Computed values

Compound & Space group & System & Theory & Remark & Result & measured \\
\hline
Mg5ZnO6 & P31m & - & DFT (PBEsol) & without LO-TO splitting & highest Γ-point phonon frequency 554 1/cm & - \\
L12 AuAg$_3$ & Pm$\bar{3}$m & - & rSCAN & - & mean Fermi velocity ⟨v$_F$⟩ 11.12 10⁵ m/s & - \\
wurtzite magnesium telluride & - & +2.4% biaxial strain in the (0001) plane & DFT (PBE) & - & cell volume per atom 35.3 Å3/atom & unstrained MgTe (P63mc): volume 33.00 Å³/atom (diffraction) \\
MgPbGe$_2$N$_4$ & Cm & - & DFT (PBE) & - & theoretical VBM–CBM gap 1.26 eV & - \\
Cr3FeSi4 & R3 & - & RPBE & doubtful: it includes the strain energy of another functional's geometry & formation energy from the elements -0.28 eV per atom & - \\
MoAl$_4$ & Immm & - & RPBE & - & density of electronic states g(E) within roughly 0.2 eV on either side of the Fermi level 0.455 states/eV per atom; near-E$_F$ spin polarization -2.72 %; maximum local spin moment 0.392 μ_B & - \\
ScIn2GaO6 & R3 & -2.4% biaxial strain in the (0001) plane & DFT (PBE) & - & lowest zone-centre optic mode frequency (negative when imaginary) 129.5 1/cm & - \\
tolbachite (cupric chloride) & - & - & PBE+D3(BJ) & - & cell volume per atom 21.4 Å3/atom & volume 21.92 Å³/atom (diffraction) \\